[DFT (PBE)] Au2Pb [#227]: unit-cell edge length a = 8.110 Å; vs measured: a = 7.914 Å (cubic Laves phase, 300 K, x-ray diffraction)
[r2SCAN+SOC] OsRhAl2 [Fm-3m], (110) surface, 12.7 Å film: E_vac − E_F = 4.87 eV
[PBE+D3(BJ)] Hf3ZrS5Se3 [Pm], Cl substituting for S (site 3 of 5), 1 in 10: unit-cell edge length a = 6.304 Å, b lattice parameter = 3.646 Å, c-axis lattice parameter = 11.82 Å, ⟨d_NN⟩ (dopant site, 3-fold coordination) = 2.658 Å, ΔV/V (per-atom volumes) = -0.261 %
[DFT (PBEsol)] D022 Al3Nb(100) slab, 3.8 Å slab: surface energy per unit area = 2.19 J m-2
[HSE06@PBE] Hf3S5Se [#146], isolated sheet, 2 monolayers: calculated E_g^dir = 2.528 eV; vs measured: bulk Hf3S5Se (alloy, P-3m1): band gap = 1.73 eV (300 K, optical absorption edge)
[SevenNet-l3i5 (machine-learned potential)] Ga6PAs5 [Cm], (010) surface, 12.1 Å film: surface energy per unit area = 0.53 J m-2
[MACE-MPA-0 (machine-learned potential)] Zn4SnGeSi2N8 [P1]: K_0 = 167 GPa
[r2SCAN meta-GGA] PRu2(111) slab [#225], 6.3 Å slab: surface energy per unit area = 1.90 J m-2
[DFT-LDA] HfO3TeZr [#25], isolated sheet, 1-layer-thick film (remark: doubtful): CBM depth below vacuum = 4.23 eV
[TPSS] wurtzite BP: calculated maximum bandgap in the neighbourhood of the Fermi energy = 1.076 eV, calculated ε(lowest unoccupied) − ε(highest occupied) = 1.076 eV; vs measured: BP (F-43m): band gap = 2.0 eV (300 K)
[DFT (PBE)] ordered Hf0.5Ti0.5SSe, point defect Bi_Hf in a sheet, 16.7% Bi doping: E_vac − E_F = 5.83 eV
[DFT (PBEsol)] ordered W0.75Mo0.25SeTe [#156], neutral point defect V_W (next to 6 Se), simulation box of 36 atoms (remark: doubtful: the moment doesn't fit the electron count, so bands are partly filled on this k-mesh): calculated ε(lowest unoccupied) − ε(highest occupied) = 0.000 eV
[PBE+D3(BJ)] MoNbS2Se2 [#187], point defect P_S, 1 in every 8 substituted (remark: doubtful): average DOS within approximately ±0.4 eV of the Fermi level = 0.445 states/eV per atom
[DFT (PBE)] Fe2Si [#164]: unit-cell edge length a = 3.941 Å, c-axis lattice parameter = 4.852 Å, calculated density = 7.111 g cm⁻³, mean nearest-neighbor separation = 2.392 Å, minimum interatomic distance = 2.375 Å; vs measured: a = 4.05, c = 5.09 Å (hexagonal); Fe2Si (phase not stated): density = 7 g/cm³
[DFT (PBEsol)] Fe3Mn2 [#12]: net magnetic moment μ = 1.60 μB/atom
[r2SCAN meta-GGA] O3Rb2Sn2 [#166]: volume = 23.3 Å^3/atom; vs measured: volume = 23.07 Å³/atom (diffraction)